r²SCAN+D3(BJ) predicts that C$_{52}$H$_{62}$Si$_2$ in P$\bar{1}$, #2 (pressure: 1.5 GPa) (remark: doubtful: two programs disagree under rVV10) has a lattice constant c of 17.64 Å. Experiment gives C52H62Si2 (P-1) a = 7.7, b = 8.246, c = 17.916 Å (single crystal, 123 K, single-crystal X-ray diffraction, on the paper's own axes).